First-principles data

Q: What does Tersoff (force field) give for ordered Ge$_{0.25}$Si$_{0.75}$ (space group P2/m, monoclinic) (-0.8% (100) biaxial strain) (remark: without LO-TO splitting)?
A: The highest optical phonon frequency at Γ is 529 1/cm.
Experimentally, Ge0.25Si0.75 (diamond-type random alloy, Fd-3m) has a highest zone-centre phonon of 502 cm⁻¹ (film, 300 K, Raman scattering).

Task: estimate the DFT (PBEsol) result for HgPbSe$_{2}$ (space group P3m1, trigonal) (remark: without LO-TO splitting).
Answer: highest optical phonon frequency at Γ 170 1/cm